DFT-HSE06 predicts that Li2CdSiSe4 (space group I-42m) has an electron effective mass of 0.21 m_e.
DFT-r2SCAN predicts that ordered Ta<sub>2</sub>V<sub>3</sub>Sn<sub>0.5</sub>Si<sub>0.5</sub> (space group P-3m1) has a density of 10.62 g/cm³, a mean distance to the nearest neighbour of 2.605 Å, a lattice constant a of 4.988 Å, a lattice constant c of 8.537 Å and a mean distance from the Sn site to its 12 nearest neighbours of 2.806 Å.
DFT (LDA) predicts that C<sub>18</sub>H<sub>15</sub>BrF<sub>3</sub>NO (space group P1) has a calculated smallest direct gap of 3.378 eV.
DFT (LDA) predicts that HfNi<sub>4</sub>S<sub>4</sub> (space group I-42m) (remark: doubtful: it includes the strain energy of another functional's geometry) has a formation energy of -0.63 eV/atom.
PET-MAD-S 1.6 (machine-learned potential) predicts that Pb<sub>2</sub>Hg<sub>2</sub>SnSe<sub>5</sub> (space group R3m) (remark: without LO-TO splitting) has a highest zone-center phonon of 150 cm-1.
DFT-r2SCAN gives ZrSi3C4 (space group Amm2) a density of 3.918 g/cm³, a mean distance to the nearest neighbour of 1.922 Å, a lattice constant a of 3.197 Å, a lattice constant b of 6.506 Å, a lattice constant c of 9.109 Å and a mean distance from the Zr site to its 4 nearest neighbours of 2.111 Å.
DFT-PBEsol predicts that RuCuAl4 (space group C2/m) has a density of states within about 0.2 eV of the Fermi level of 0.224 states/eV per atom.
optB88-vdW predicts that ZrSb (space group P2<sub>1</sub>3) (remark: doubtful: it includes the strain energy of another functional's geometry) has a formation energy of -0.61 eV/atom.
DD-r²SCANH predicts that C<sub>2</sub>H<sub>8</sub>FNOGe (space group P-1) (at 4.5 GPa) has a calculated smallest direct gap of 8.034 eV.
PET-OMat-S (machine-learned potential) gives Zr<sub>5</sub>BSn<sub>3</sub> (space group P6<sub>3</sub>/mcm) (+0.5% uniaxial strain along [1-100]) an energy relative to the unstrained cell of 0.281 meV/atom and a uniaxial stress, positive in tension of 0.900 GPa.
DFT-PBEsol predicts that Mo<sub>2</sub>S<sub>3</sub> (space group P2<sub>1</sub>/m) (+2.25% biaxial strain in the (001) plane) has a volume of 16.3 Å³/atom. In the lab, unstrained Mo2S3 (P21/m) shows a volume of 16.48 Å³/atom (diffraction).
DFT-PBEsol predicts that RuIrCo<sub>4</sub> (space group C2/m) has a magnetic moment of 1.28 μB/atom.